Hf3TiN4 (Pm-3m), +3% biaxial strain in the (001) plane, other dimensions held by SCAN -> mean density of states in a window of roughly ±0.2 eV centred on EF 0.401 states/eV per atom
β-MoSi2, uniaxial strain ∥ [1-100]: +0.8% by HSEsol -> calculated minimum vertical band gap 1.067 eV
monoclinic SnCuO2 (Cm) by rVV10 -> N(EF) 0.268 states/eV per atom
trigonal YAl2N3 (P3m1) by DFT (PBEsol) -> lowest zone-centre optic mode frequency (negative when imaginary) 76.49 cm⁻¹
Zn2BiNbN4 (Pm), +0.75% biaxial strain in the (010) plane by PET-OMAD-S (machine-learned potential) -> average volume per atom 13.2 Å3/atom
CuAu-type NaBi, pressure: 1 GPa by DFT (PBEsol) -> calculated bandgap 0.00 eV; vs measured: NaBi (P4/mmm) at ambient pressure: band gap 0 eV (a metal, no gap)
tetragonal TlLiI2 (P4/mmm) by DFT (PBEsol) -> lowest zone-centre optic mode frequency (negative when imaginary) -123.6 cm⁻¹
rhombohedral PtNi6 (R-3m), ferromagnetic (11-20) planes stacked antiferromagnetically by DFT (PBE) -> average volume per atom 11.8 Å3/atom
orthorhombic W2MoCrC4 (Pmm2) by MACE-MPA-0 (machine-learned potential) -> average volume per atom 9.9 Å3/atom
GaAlP2 (P-4m2), +1.5% biaxial strain in the (001) plane by DFT (PBE) (remark: without LO-TO splitting) -> ω_max(Γ) 431 cm⁻¹
orthorhombic SiGeO4 (Cmmm) by MACE-MPA-0 (machine-learned potential) -> formation energy per atom -2.27 eV per atom
MnFe2PdNi12 (R-3m) by DFT (PBEsol) -> crystal density 9.310 g/cm^3, mean distance to the closest neighbouring atom 2.466 angstrom, unit cell dimension a 4.974 angstrom, c 24.40 angstrom, average Pd-site bond length (12 nearest neighbors) 2.508 angstrom
tetragonal Ru4HfZrSi4 (P4/mmm) by DFT (r2SCAN) -> formation energy per atom -0.81 eV per atom
trigonal CuBSe2 (P3m1) by DFT (PBE) -> average volume per atom 18.1 Å3/atom
ilmenite-type MgGeO3 (R-3), pressure: 1.5 GPa by rigid-ion Morse (force field) -> average volume per atom 9.8 Å3/atom; vs measured: MgGeO3 (R-3) at ambient pressure: volume 9.67 Å³/atom (diffraction)
monoclinic Ge4SSeTe2 (Pm) by DFT (LDA) -> hole effective mass (harmonic mean over directions) 0.520 m₀
rhombohedral CdSnPBi (R3m) by PBE+D3(BJ) -> C44 3.91 GPa
orthorhombic WGeSi (Cmmm), (001) biaxial strain, ε = -2.4% by DFT (PBE) -> mean density of states in a window of roughly ±0.2 eV centred on EF 0.146 states/eV per atom, strain energy 28.19 meV per atom, avg. in-plane stress (+ = tension) -13.58 GPa
Li3Bi (P63/mmc) by GLLB-SC -> electron effective mass 0.30 m₀
Ta4WHf2C7 (Cm) by DFT (r2SCAN) -> average volume per atom 11.4 Å3/atom
tetragonal BaPbZr2O6 (P4/mmm) by DFT (PBE) -> formation energy per atom -2.88 eV per atom
Ti3Nb2C2N3 (Imm2), -2.25% biaxial strain in the (001) plane, other dimensions held by DFT (LDA) -> mean density of states in a window of roughly ±0.2 eV centred on EF 0.390 states/eV per atom
tetragonal Ge2BC2 (I4/mmm) by DFT (PBE) -> mean density of states in a window of roughly ±0.2 eV centred on EF 0.161 states/eV per atom
rutile IrO2, (110) biaxial strain, ε = +1% by SCAN -> mean density of states in a window of roughly ±0.2 eV centred on EF 0.499 states/eV per atom
monoclinic LiAlW2O8 (P2), (100) biaxial strain, ε = -0.75% by DFT (PBE) -> unit cell dimension a 4.613 angstrom, b-axis length 5.612 angstrom, c 4.862 angstrom, crystal density 6.987 g/cm^3, mean distance to the closest neighbouring atom 1.871 angstrom, shortest bond length from O to its first coordination sphere 1.812 angstrom
hexagonal Pd2RuNiGe2 (P-6m2) by DFT (r2SCAN) -> mean density of states in a window of roughly ±0.2 eV centred on EF 0.524 states/eV per atom
cubic ZrIn3N4 (Pm-3m) by DFT (r2SCAN) -> bulk modulus B 185 GPa
tetragonal HfW (P4/mmm), in the TiW lattice by DFT (PBE) -> mean density of states in a window of roughly ±0.2 eV centred on EF 0.886 states/eV per atom, average electron speed at the Fermi level 5.497 10⁵ m/s
Ti2CoNiGe2 (Pmn21), +1.2% biaxial strain in the (001) plane by DFT (PBE) -> mean density of states in a window of roughly ±0.4 eV centred on EF 0.749 states/eV per atom, strain energy 2.854 meV per atom, avg. in-plane stress (+ = tension) 2.799 GPa
rhombohedral ZrTiN2 (R-3m), (0001) biaxial strain, ε = +0.8% by DFT (PBEsol) -> mean density of states in a window of roughly ±0.2 eV centred on EF 0.390 states/eV per atom, strain energy 1.918 meV per atom, avg. in-plane stress (+ = tension) 3.700 GPa
monoclinic Hf2Ti5N7 (C2/m), C2/m atomic arrangement with 52% mixed pairs by WC (remark: doubtful: it includes the strain energy of another functional's geometry) -> formation energy per atom -1.91 eV per atom
rhombohedral AlBP2 (R3m) by DFT (LDA) -> GH 73.86 GPa, VRH-averaged elastic modulus E 181.6 GPa, C11 203.7 GPa, C12 50.04 GPa, C13 54.98 GPa